Simulation summary

compound; symmetry; case; functional; calculated largest spacing between adjacent energy levels near the Fermi level [eV]; calculated E_gap (HOMO-LUMO) [eV]; experiment
monoclinic LaScO3 (lanthanum scandium oxide); P21/m; neutral Sc-on-La antisite, 30-atom cell; HISS; 5.940; 5.940; undoped LaScO3 (Pnma): band gap = 6.0 eV (onset of optical conductivity)
orthorhombic Mg2SiO4; Cmc21; -; vdW-DF-cx; 4.883; 4.883; Mg2SiO4 (forsterite, Pnma): optical gap = 7.5 eV (single crystal, onset of absorption, possibly excitonic, band gap may be higher, optical transmission)